First-principles data

Crystal & Space group & Case & Functional & Remark & Result & observed \\
\hline
Hf$_2$ZrSe$_6$ & P$\bar{3}$m1, no. 164 & -1% biaxial strain in the (0001) plane & PBE+D3(BJ) & - & elastic strain energy 2.282 meV atom⁻¹; average in-plane stress (tensile positive) -1.446 GPa & - \\
Ba$_2$TiSnO$_6$ & P4mm, no. 99 & +3% uniaxial strain along [110] & PBEsol & - & mean transverse strain ε$_{trans}$ -0.796 % & - \\
RbLaHf$_2$S$_6$ & P4/mmm, no. 123 & - & SevenNet-l3i5 (machine-learned potential) & without LO-TO splitting & highest optical phonon frequency at Γ 445 cm^-1 & - \\
thallium monochloride & Fm$\bar{3}$m, no. 225 & +1.5% shear strain between [110] and [001] & revPBE & - & elastic strain energy 0.126 meV atom⁻¹; shearing stress (τ) 0.072 GPa & - \\
BaHfS$_2$ & R3m, no. 160 & - & PBE & - & near-Fermi-level density of states (DOS, window half-width ≈ 0.2 eV) 0.605 states/eV per atom; average electron speed at the Fermi level 1.908 10⁵ m/s & - \\
K5NI2 & P4/mmm & - & PBEsol & doubtful: it includes the strain energy of another functional's geometry & heat of formation -0.54 eV/atom & - \\
w-boron nitride & - & +1% uniaxial strain along [1-100] & LDA & - & mean transverse strain ε$_{trans}$ -0.097 % & - \\
L12 Au$_3$Cu & - & - & optB88-vdW & - & mean atomic volume 16.6 A^3/atom & volume = 15.58 Å³/atom (diffraction) \\
HfWO$_5$ & Pmn2$_1$, no. 31 & -1% uniaxial strain along [001] & r2SCAN & - & elastic strain energy 1.008 meV atom⁻¹; uniaxial stress (tension positive) -2.133 GPa & - \\
Cs2BiSbTe4 & C2/m & - & PBEsol & without LO-TO splitting & highest optical phonon frequency at Γ 142 cm^-1 & - \\
ZrGeSi$_2$O$_8$ & C2, no. 5 & -4.5% biaxial strain in the (100) plane & SevenNet-0 (machine-learned potential) & - & mean atomic volume 16.8 A^3/atom & - \\
HfPtS$_4$ & P2/m, no. 10 & +2.4% biaxial strain in the (100) plane, other dimensions held & PBE+D3(BJ) & - & mean distance to the closest neighbouring atom 2.454 Å; smallest first-neighbour distance of platinum 2.430 Å; maximum first-shell Pt–neighbour separation r$_{max}$ 2.443 Å & - \\
Ba2PCl & R-3m & +3% uniaxial strain along [1-100] & HSE06@PBE & - & calculated band gap E$_g$ 1.65 eV & - \\
LiYNCl & R3m, no. 160 & - & LDA & - & mean atomic volume 15.4 A^3/atom & - \\
CdBe$_4$S$_4$Te & R3m, no. 160 & - & MACE-MPA-0 (machine-learned potential) & - & heat of formation -0.70 eV/atom & - \\
WIr3O8 & C2/m & +0.75% biaxial strain in the (100) plane & PBEsol & - & mean atomic volume 10.8 A^3/atom & - \\
MgZn$_3$S$_3$Se & Pm, no. 6 & - & HSE06@PBE & - & calculated band gap E$_g$ 2.94 eV & - \\
scheelite-type strontium tungsten oxide & - & at 5 GPa & rev-vdW-DF2 & - & mean atomic volume 14.0 A^3/atom & - \\
strontium gallium tantalate & I4/m, no. 87 & -0.5% biaxial strain in the (001) plane & mBJ & doubtful & direction-averaged hole mass m$_h$ (harmonic mean) 1.708 m_e & - \\
GeSb2S4 & - & sheet & LDA & doubtful & ionisation energy 5.20 eV & - \\
Sr$_2$HfTiO$_6$ & P4/mcc, no. 124 & - & PBE & - & average electron effective mass 0.83 m_e & - \\
Mg$_5$Zn$_2$O$_7$ & Immm, no. 71 & - & r2SCAN & - & direction-averaged hole mass m$_h$ (harmonic mean) 1.586 m_e & - \\
CaMgOS & R3m, no. 160 & - & PBE & - & calculated lowest direct band-gap energy E$_{dir}$ 2.090 eV & - \\
ZrAg$_5$ & F$\bar{4}$3m, no. 216 & - & PET-OMat-S (machine-learned potential) & without LO-TO splitting & highest optical phonon frequency at Γ 275 cm^-1 & - \\